Computed values

## MgHgZnTe3 (No. 156), P3m1 ordered phase, 50% dissimilar pairs
DFT (PBEsol) results
mean atomic volume: 31.8 Å^3/atom

## beta-lead(II) oxide, optimized from the Pbcm phase
optB88-vdW results
mean atomic volume: 20.0 Å^3/atom
observed: volume 19.22 Å³/atom (diffraction)